First-principles data

With PBE, we obtain for GeSi2N4 (Pm) (-2.25% (010) biaxial strain, out-of-plane dimension fixed) a CBM effective mass of 0.44 m₀. Calculations on InAl2N3 (Cmc21) ((001) biaxial strain, ε = -2%) with PET-OMat-S (machine-learned potential) yield a strain energy per atom of 12.06 meV per atom and a direction-averaged in-plane stress σip (positive for tension) of -8.159 GPa. Calculations on hafnium silicate (C2/m) with PBEsol yield an a-axis lattice constant of 12.11 Å, a lattice parameter b of 3.729 Å, a c of 6.900 Å, a ρ of 6.257 g/cm3, a mean nearest-neighbour distance of 1.749 Å and a β (conventional cell) of 112.8 degrees. Measurements on HfSiO4 (zircon type (hafnon), I41/amd) find a density of 6.97 g/cm³ (synthetic). Calculations on TaSiC2 (P63mc) with PW91 yield a density of states within about 0.2 eV of the Fermi energy of 0.372 states/eV per atom. Calculations on WMoSe2Te2 (P3m1) (sheared by +2.25% between the [11-20] and [0001] axes) with optB88-vdW (remark: doubtful: the differences between the cells may be largely numerical noise or rounding) yield a CBM effective mass of 0.61 m₀. Calculations on GeSi3O8 (C2/m) ((001) biaxial strain, ε = +0.5%) with PBEsol yield a volume of 8.3 Å³ per atom. With MACE-MPA-0 (machine-learned potential), we obtain for CdZn3O4 (I-42m) a ΔEf of -1.45 eV/atom. With PBE, we obtain for NiMo (P4/mmm) (remark: without LO-TO splitting) a highest optical phonon frequency at Γ of 235 cm⁻¹. With PBEsol, we obtain for silver copper sulfide (Cmcm) ((100) biaxial strain, ε = +0.75%) a volume of 17.7 Å³ per atom. Experimentally, unstrained AgCuS (Cmcm) has a volume of 18.00 Å³/atom (diffraction). Calculations on Ga3PAs2 (I-4m2) with r²SCAN+D3(BJ) yield a volume of 21.8 Å³ per atom. Calculations on InGaP2 (P3m1) ([0001] axis strained uniaxially by -1.6%) with LDA yield an average lateral strain of 0.366 %. Calculations on a sheet of WMoSe4 (+2.25% uniaxial strain in its plane, at right angles to a shortest lattice vector, other dimensions held) with HSEsol yield a theoretical band-gap energy of 1.86 eV. With r2SCAN, we obtain for cubic PbVO3 (Pm-3m) a magnetic moment per atom of 0.20 μ_B/atom. With MS2, we obtain for a 2D sheet of TaWTe4 a density of states within about 0.2 eV of the Fermi energy of 0.634 states/eV per atom. With MACE-MPA-0 (machine-learned potential), we obtain for IrRu3O8 (Cmmm) a Voigt–Reuss–Hill shear modulus of 79.16 GPa and a Young's modulus E in the Hill approximation of 214.1 GPa. With PBEsol, we obtain for zirconium cobalt hydride (Cmcm) a density of states within about 0.2 eV of the Fermi energy of 0.445 states/eV per atom, a degree of spin polarisation around EF of 4.31 % and a maximum atom-resolved spin moment of 0.423 Bohr magnetons. Calculations on BiMn2VO7 (Cm) with MACE-MPA-0 (machine-learned potential) (remark: without LO-TO splitting) yield a highest optical phonon frequency at Γ of 750 cm⁻¹. With PBEsol, we obtain for RbInS2 (P63/mmc) a ρ of 4.432 g/cm3, a mean nearest-neighbour distance of 2.807 Å, an a-axis lattice constant of 3.902 Å, a c of 15.03 Å and an average distance from the Rb site to its 6 nearest neighbors of 3.252 Å. Calculations on ε-tantalum nitride (P-62m) ((0001) biaxial strain, ε = +1.5%) with PBEsol yield a perpendicular strain ε⊥ along the (0001) normal of -0.674 %. Calculations on CSi7 (Pm) ([100] axis strained uniaxially by -4.5%) with TPSS yield a density of states within about 0.2 eV of the Fermi energy of 0.076 states/eV per atom. With PBEsol, we obtain for RbPbI2Br (P4/mmm) (P = 3 GPa) a relative change in volume ΔV/V0 of -11.44 %. With LDA, we obtain for NiSi (Pmmn) (remark: doubtful: it includes the strain energy of another functional's geometry) an energy per atom referenced to the Pnma structure of 57.41 meV per atom. Calculations on KLiTe (P4/nmm) ((001) biaxial strain, ε = -1.5%) with rev-vdW-DF2 yield a strain energy per atom of 1.743 meV per atom and a direction-averaged in-plane stress σip (positive for tension) of -0.649 GPa. Calculations on Al3AsSb2 (Imm2) (+2.4% (001) biaxial strain, out-of-plane dimension fixed) with PBE yield a theoretical band-gap energy of 1.04 eV.